{"compound": "PbZrO₄", "space_group": "C2/c, no. 15", "system": "H_O defect, 1/16 substitution", "method": "r2SCAN", "lattice constant a [Å]": 7.628, "lattice constant b [Å]": 10.64, "lattice constant c [Å]": 5.278, "mean distance from the doped site to its 9 nearest neighbours [Å]": 2.502, "change in volume per atom [%]": 0.748}
{"compound": "Ac₂PH₂Br", "space_group": "P3̄m1, no. 164", "method": "r2SCAN", "lattice constant a [Å]": 4.296, "lattice constant c [Å]": 8.460}
{"compound": "ScGe", "space_group": "P2₁/m, no. 11", "method": "r2SCAN", "lattice constant a [Å]": 4.020, "lattice constant b [Å]": 3.767, "lattice constant c [Å]": 5.431, "density [g/cm³]": 5.111, "mean distance to the nearest neighbour [Å]": 2.688, "mean distance from Ge to its 2 nearest neighbours [Å]": 2.613}
{"compound": "Ga₆Pt₄La", "space_group": "P6̄m2, no. 187", "system": "Cu_Pt defect (8-fold site), 1/12 substitution", "method": "r2SCAN", "lattice constant a [Å]": 7.349, "lattice constant c [Å]": 4.052, "mean distance from the doped site to its 8 nearest neighbours [Å]": 2.626, "change in volume per atom [%]": -0.409}
{"compound": "PbY₁₃As₇Sb₇", "space_group": "R3, no. 146", "method": "r2SCAN", "lattice constant a [Å]": 11.26, "lattice constant c [Å]": 21.11}
{"compound": "Hg2Zn2Se3Te", "space_group": "P-4m2", "system": "Mg substituting for Zn, 1 in 8", "method": "r2SCAN", "lattice constant a [Å]": 4.260, "lattice constant c [Å]": 12.13, "mean distance from the doped site to its 4 nearest neighbours [Å]": 2.584, "change in volume per atom [%]": 0.897}
{"compound": "SnAu₃Sb₂", "space_group": "I4/mmm, no. 139", "method": "r2SCAN", "lattice constant a [Å]": 4.018, "lattice constant c [Å]": 17.27}
{"compound": "GaZn₃Ag₄Ba₂", "space_group": "P4̄m2, no. 115", "method": "r2SCAN", "lattice constant a [Å]": 4.724, "lattice constant c [Å]": 10.46}
{"compound": "SrCo2C2", "space_group": "I4/mmm", "system": "Mn substituting for Co, 1 in 10", "method": "r2SCAN", "lattice constant a [Å]": 3.389, "lattice constant c [Å]": 10.76, "mean distance from the doped site to its 4 nearest neighbours [Å]": 1.875, "change in volume per atom [%]": 0.861}
{"compound": "CdSiO₃", "space_group": "R3̄, no. 148", "experimental value": "CdSiO3 (P21/c): density = 5100 kg/m³", "method": "HSE06", "lattice constant a [Å]": 4.878, "lattice constant c [Å]": 15.10, "density [g/cm³]": 6.036, "mean distance to the nearest neighbour [Å]": 1.865, "mean distance from Si to its 6 nearest neighbours [Å]": 1.802}
{"compound": "Zr₃HfCN₃", "space_group": "P4mm, no. 99", "method": "r2SCAN", "lattice constant a [Å]": 3.255, "lattice constant c [Å]": 9.205, "density [g/cm³]": 8.618, "mean distance to the nearest neighbour [Å]": 2.275, "shortest distance between two atoms [Å]": 2.244}
{"compound": "CuAgS", "space_group": "Cmcm, no. 63", "experimental value": "a = 4.06, b = 6.66, c = 7.99 Å (diffraction, on the paper's own axes)", "method": "r2SCAN", "lattice constant a [Å]": 3.930, "lattice constant b [Å]": 6.766, "lattice constant c [Å]": 8.273}
{"compound": "Zn₃AuSr₄", "space_group": "Pmm2, no. 25", "system": "Ni_Au defect, 1/4 substitution", "method": "r2SCAN", "lattice constant a [Å]": 4.538, "lattice constant b [Å]": 4.597, "lattice constant c [Å]": 11.74, "mean distance from the doped site to its 2 nearest neighbours [Å]": 2.420, "change in volume per atom [%]": -0.754}
{"compound": "alpha-V₂Cu₃O₈", "system": "Cr_V defect, 1/4 substitution", "method": "PBEsol", "lattice constant a [Å]": 5.099, "lattice constant b [Å]": 5.331, "lattice constant c [Å]": 6.525, "mean distance from the doped site to its 4 nearest neighbours [Å]": 1.675, "change in volume per atom [%]": 0.479}
{"compound": "Mg3La4Ag", "space_group": "P4/mmm", "system": "Pd substituting for Ag, 1 in 4", "method": "r2SCAN", "lattice constant a [Å]": 3.937, "lattice constant c [Å]": 15.60, "mean distance from the doped site to its 8 nearest neighbours [Å]": 3.227, "change in volume per atom [%]": -0.826}
{"compound": "Zn₆Au₂Pd", "space_group": "C2/m, no. 12", "method": "r2SCAN", "lattice constant a [Å]": 8.985, "lattice constant b [Å]": 3.760, "lattice constant c [Å]": 8.365, "density [g/cm³]": 11.21, "mean distance to the nearest neighbour [Å]": 2.660, "β of the conventional cell [°]": 110.6}
{"compound": "WNb₂ZrN₄", "space_group": "P3m1, no. 156", "system": "Mo_Nb defect (site 1 of 2), 1/8 substitution", "method": "r2SCAN", "lattice constant a [Å]": 2.966, "lattice constant c [Å]": 11.31, "mean distance from the doped site to its 6 nearest neighbours [Å]": 2.180, "change in volume per atom [%]": -0.352}
{"compound": "MnPt", "space_group": "P4/mmm, no. 123", "system": "Ta_Mn defect, 1/16 substitution", "method": "PBEsol", "remark": "doubtful: the run may have ended in a false, metastable or unconverged electronic or spin state", "lattice constant a [Å]": 2.746, "lattice constant c [Å]": 3.720}
{"compound": "Ga₃InTe₄", "space_group": "P6₃mc, no. 186", "system": "Sn_Ga defect (site 1 of 3), 1/18 substitution", "method": "r²SCAN+D3(BJ)", "lattice constant a [Å]": 4.143, "lattice constant c [Å]": 34.43, "mean distance from the doped site to its 4 nearest neighbours [Å]": 2.898, "change in volume per atom [%]": 0.817}
{"compound": "RhPt3Zn4", "space_group": "P4/mmm", "system": "Ga substituting for Zn, 1 in 16", "method": "r2SCAN", "remark": "doubtful: the cells may differ in a second way, such as a distortion that only some of them made, so their differences needn't come from the stated change", "lattice constant a [Å]": 4.115, "lattice constant c [Å]": 6.583, "mean distance from the doped site to its 8 nearest neighbours [Å]": 2.613, "change in volume per atom [%]": 0.613}
{"compound": "In8Te3Se4S", "space_group": "Pm", "system": "Bi substituting for Te (site 1 of 3), 1 in 6", "method": "r²SCAN+D3(BJ)", "lattice constant a [Å]": 7.175, "lattice constant b [Å]": 4.075, "lattice constant c [Å]": 17.32, "change in volume per atom [%]": -0.254}
{"compound": "GaInAsSb", "space_group": "Pmn2₁, no. 31", "system": "Ge_Ga defect, 1/8 substitution", "method": "r2SCAN", "lattice constant a [Å]": 4.363, "lattice constant b [Å]": 8.705, "lattice constant c [Å]": 6.049, "mean distance from the doped site to its 4 nearest neighbours [Å]": 2.608, "change in volume per atom [%]": 0.731}
{"compound": "Mn₂SrBaO₅", "space_group": "P4/mmm, no. 123", "system": "Ti_Mn defect, 1/8 substitution", "method": "r2SCAN", "remark": "not the ground state", "lattice constant a [Å]": 3.915, "lattice constant c [Å]": 7.853, "mean distance from the doped site to its 5 nearest neighbours [Å]": 1.924, "change in volume per atom [%]": 0.943}
{"compound": "VNbTaC₂", "space_group": "R3m, no. 160", "system": "P_C defect (next to 3 Ta and 3 V), 1/14 substitution", "method": "r2SCAN", "lattice constant a [Å]": 3.126, "lattice constant c [Å]": 21.71, "mean distance from the doped site to its 6 nearest neighbours [Å]": 2.331, "change in volume per atom [%]": 2.454}